First-principles data

## NbWGe4 (P4/mmm)
MACE-MPA-0 (machine-learned potential) results
polycrystalline shear modulus in the Voigt-Reuss-Hill approximation: 108.8 GPa
Young's modulus (Voigt–Reuss–Hill average): 265.6 GPa
elastic stiffness constant C11: 260.4 GPa
elastic stiffness constant C12: 115.1 GPa
elastic stiffness constant C13: 84.78 GPa
elastic stiffness constant C33: 341.8 GPa

## sphalerite-type CdSe, (001)-plane biaxial strain: +2.4%
GGA-PBEsol results
volumetric mass density: 5.566 g/cm3
avg. NN distance rNN: 2.649 Å
min. Se–1NN distance: 2.649 Å
largest Se–ligand distance in the first coordination shell: 2.649 Å
strain component in the direction normal to (001): -3.583 %
expt.: unstrained CdSe (zincblende, F-43m): density 5.655 g/cm³ (300 K)

## SrGaSiH (No. 156)
GGA-PBEsol results
elastic stiffness constant C33: 65.65 GPa
elastic stiffness constant C44: 44.25 GPa
Poisson's ratio (Hill): 0.179
polycrystalline longitudinal sound velocity: 5.195 km/s
polycrystalline transverse sound velocity: 3.248 km/s
elastic Debye temperature θD: 406.0 K

## CsO3Cl (No. 160)
MACE-MPA-0+D3(BJ) (machine-learned potential) results
E_f: -1.04 eV per atom
expt.: formation enthalpy -395.8 kJ/mol (single crystal, 298 K)

## hcp Mg
LAK results
near-Fermi-level density of states (DOS, window half-width ≈ 0.4 eV): 0.346 states/eV per atom

## VRuSi (No. 216)
GGA-PBEsol results
elastic Debye temperature θD: 326.4 K

## fcc Ca
GGA-PBE results
near-Fermi-level density of states (DOS, window half-width ≈ 0.2 eV): 1.306 states/eV per atom
Fermi velocity averaged over the Fermi surface: 3.874 10⁵ m/s
polycrystalline shear modulus in the Voigt-Reuss-Hill approximation: 8.16 GPa
Young's modulus (Voigt–Reuss–Hill average): 21.18 GPa
elastic stiffness constant C11: 22.20 GPa
elastic stiffness constant C12: 15.16 GPa
expt.: shear modulus 7.38 GPa (348 K), Young's modulus 19.61 GPa (298 K), C11 27 GPa, C12 18.2 GPa

## Ti2InC (No. 194), pressurized to 2.5 GPa
GGA-PBEsol results
near-Fermi-level density of states (DOS, window half-width ≈ 0.2 eV): 0.303 states/eV per atom

## Zn2SSe (No. 115), (001)-plane biaxial strain: +4.5%
PBE+D3(BJ) results
E_strain: 18.94 meV/atom
mean in-plane stress σ∥ (positive = tensile): 3.170 GPa

## rock salt MgSe (No. 225), +3% uniaxial deformation along [110]
r2SCAN meta-GGA results
hole effective mass mh* harmonically averaged over directions: 0.392 m0
E_strain: 6.037 meV/atom
σ (uniaxial, tension positive): 3.162 GPa

## beta-Mg2Si, +1% uniaxial deformation along [111]
GGA-PBEsol results
average volume per atom: 21.2 Å³ per atom
expt.: unstrained Mg2Si (Fm-3m): volume 21.34 Å³/atom (diffraction)

## δ-AuSn, (11-20)-plane biaxial strain: +2%
GGA-PBEsol results
λep: 0.496
300 K electron mean free path: 10.28 nm

## NbSiC2 (No. 156)
r2SCAN meta-GGA results
remark: doubtful
ρ(300 K): 144.0 μΩ·cm

## NaInF2 (No. 166)
SevenNet-l3i5 (machine-learned potential) results
lowest optical-branch frequency at the BZ center (negative for an imaginary mode): -46.20 cm-1

## ScAlN2 (No. 166), [0001]–[11-20] shear strain: +1.12%
GGA-PBEsol results
static dielectric constant κ: 31.4

## ZrMo2 (Fd-3m), on the lattice of ZrZn2
GGA-PBEsol results
ρ(300 K): 10.5 μΩ·cm

## 2H-AlN
PET-MAD-S 1.6 (machine-learned potential) results
average volume per atom: 10.4 Å³ per atom
expt.: volume 10.43 Å³/atom (diffraction)

## CdH2O2 (P-3m1)
PBEsol+D3(BJ) results
remark: doubtful
hole effective mass mh* harmonically averaged over directions: 1.115 m0

## cubic BaF2 (Fm-3m)
DFT-LDA results
polycrystalline shear modulus in the Voigt-Reuss-Hill approximation: 27.57 GPa
Young's modulus (Voigt–Reuss–Hill average): 73.44 GPa
elastic stiffness constant C11: 107.0 GPa
elastic stiffness constant C12: 55.89 GPa
elastic stiffness constant C44: 28.99 GPa
expt.: shear modulus 25.1 GPa (frankdicksonite, 298 K), Young's modulus 65.8 GPa, C11 92.08 GPa (298 K, ultrasonic pulse superposition), C12 41.57 GPa (single crystal, 298 K), C44 25.68 GPa (single crystal, 298 K)

## IrAl3 (P63/mmc), -4.5% biaxial strain in the (0001) plane
RPBE results
average volume per atom: 14.6 Å³ per atom

## PtCuAl (No. 156)
r2SCAN meta-GGA results
elastic Debye temperature θD: 311.2 K

## GaAl2AsP2 (No. 156)
GGA-PBEsol results
remark: without LO-TO splitting
highest Γ-point phonon frequency: 432 cm-1

## B2 YIr
LDA (VWN) results
near-Fermi-level density of states (DOS, window half-width ≈ 0.4 eV): 0.407 states/eV per atom

## Ta3MoC2 (P3m1)
r2SCAN meta-GGA results
bulk modulus: 274 GPa